Computed values

With r2SCAN+rVV10, we obtain for ordered Mg0.4Cd0.6S in R-3m (+2% biaxial strain parallel to (10-10), zero out-of-plane strain) a calculated lowest direct bandgap of 1.792 eV.
With HSE06, we obtain for Mo1 Sn1 Zr6 in Pm-3 a D(E) averaged from about 0.2 eV below to about 0.2 eV above EF of 1.188 states/eV per atom.
With LDA, we obtain for MoRu3Si2 in P4/mmm (remark: doubtful: it includes the strain energy of another functional's geometry) a ΔHf of -0.5 eV/atom.
Calculations on AlSiCN in P3m1 (-1.5% biaxial strain in the (11-20) plane) with LDA yield a calculated lowest direct bandgap of 4.460 eV.
With PET-OMat-S (machine-learned potential), we obtain for Al2 Fe1 Y1 in Cmcm a ΔHf of -0.4 eV/atom.
With r2SCAN, we obtain for HfAg5 in P4/mmm (+1% biaxial strain in the (001) plane) (remark: doubtful) an E_strain of 1.161 meV/atom.
With HSE06, we obtain for MgTiRuIr in F-43m (-1% biaxial strain in the (111) plane) (remark: without LO-TO splitting) a highest optical phonon frequency at Γ of 362 cm-1.
Calculations on S1 Se1 Si1 in C2/m (at 3 GPa) with HSE06+D3 yield a softest optical mode frequency at q = 0 (negative if unstable) of 83.06 cm-1.
Calculations on Al4 Cu3 Rh1 in Im-3m with r2SCAN yield a ΔHf of -0.5 eV/atom.
With r2SCAN, we obtain for Hf5 Pd3 in P4/mmm a V/N of 19 Å3/atom.
With HSE12, we obtain for Ag2 Sr3 Zn1 in P2/m a V/N of 31 Å3/atom.
Calculations on Cl6 Cs2 K1 Rh1 in Fm-3m with PET-OMat-S (machine-learned potential) yield a V/N of 31 Å3/atom.
Experiment gives Al2O3 (C2/m) a = 11.854, b = 2.904, c = 5.622 Å (neutron powder diffraction, on the paper's own axes) and a density of 3.69 g/cm³ (θ). Calculations on theta-aluminum(III) oxide with r2SCAN yield a unit cell dimension a of 11.80 Å, a unit-cell parameter b of 2.909 Å, a c-axis lattice parameter of 5.619 Å, a D_calc of 3.621 g/cc, a ⟨dNN⟩ of 1.785 Å and a β angle of the conventional unit cell of 104.1 degrees.
Calculations on ordered Cs0.5K0.5BiO2 in C2 with TASK yield an electron effective mass m* of 0.99 mₑ.
Calculations on NaZnAsO4 in I-4 with r2SCAN yield an electron effective mass m* of 0.45 mₑ.
With r2SCAN, we obtain for At1 Ba2 O6 Rb1 in R-3 a static k value of 12.
Calculations on ordered Sn0.125Ge0.75Si0.125 in I-4 ((001) in-plane biaxial strain of +1%) with GFN1-xTB (tight binding) yield a calculated energy band gap of 0.0 eV.
With LDA, we obtain for As1 Ga1 Na1 in C2/m ((001) in-plane biaxial strain of -3%) a V/N of 22 Å3/atom.
Calculations on Cu2 O2 Sr1 in I4_1/amd (-1% uniaxial deformation along [001]) with r2SCAN yield an average transverse strain of 0.517 %.
Calculations on Mg3 S1 Te2 in Cc ((001) in-plane biaxial strain of -0.75%) with r2SCAN (remark: without LO-TO splitting) yield a highest optical phonon frequency at Γ of 321 cm-1.
With PBEsol, we obtain for Ba1 Ir2 Si2 in I4/mmm a D(E) averaged from about 0.2 eV below to about 0.2 eV above EF of 0.257 states/eV per atom, a Drude ħω_p (rms average over x, y and z) of 3.491 eV, an ωp (basal plane) of 2.906 eV, an intraband plasma energy for polarisation parallel to the c axis of 4.435 eV, a directionally averaged resistivity–mean free path product of 26.47 10⁻¹⁶ Ω m² and a product of resistivity and electron mean free path in the ab plane of 33.55 10⁻¹⁶ Ω m².
With LDA, we obtain for ordered AgGe0.5Si0.5S2 in Fmm2 a calculated lowest direct bandgap of 0.893 eV.
With HISS, we obtain for Ca4Co in Pm-3m a B0 of 27 GPa.
Calculations on Al1 In1 S3 Se3 Zn3 in P1 with PBEsol yield a polycrystalline longitudinal elastic wave velocity vl of 4.143 km/s, an aggregate shear-wave velocity VS of 2.297 km/s and a θD from the mean sound velocity of 269.3 K.
As measured, FeAs2 (Pnnm) has a formation enthalpy of -86 kJ/mol (powder, high-temperature calorimetry by Stolyarova). With BEEF-vdW, we obtain for FeAs2 in Pnnm a ΔHf of -0.2 eV/atom.
Calculations on Hf1 Li1 N1 O1 in Pmmn with r2SCAN yield an electron effective mass m* of 0.60 mₑ.
With HSE06, we obtain for Al2 Fe3 Sn1 in P-3m1 a V/N of 15 Å3/atom.
With HSE06, we obtain for Bi1 Ga1 In1 N1 in P3m1 a ΔHf of 0.2 eV/atom.
Calculations on ordered CaInI2.5Cl0.5 in Amm2 with r2SCAN yield an average nearest-neighbor distance around I (CN = 2) of 3.146 Å.
Calculations on Bi1 S3 Sc1 in R3c (-1.6% uniaxial deformation along [1-100]) with PET-OMAD-S (machine-learned potential) yield a softest optical mode frequency at q = 0 (negative if unstable) of 58.44 cm-1.
With MACE-MPA-0 (machine-learned potential), we obtain for Fe1 Li1 O6 Sn1 Zr1 in R3 (remark: not the ground state) a θD from the mean sound velocity of 493.5 K.
Calculations on ordered Ba2In1.5Ga1.5Si in Imm2 with PET-OMat-S (machine-learned potential) (remark: doubtful: the cell and its end members may not have kept one structure) yield a formation energy referenced to the P-6m2 phases of Ba2Ga3Si and Ba2In3Si of 13.99 meV/atom.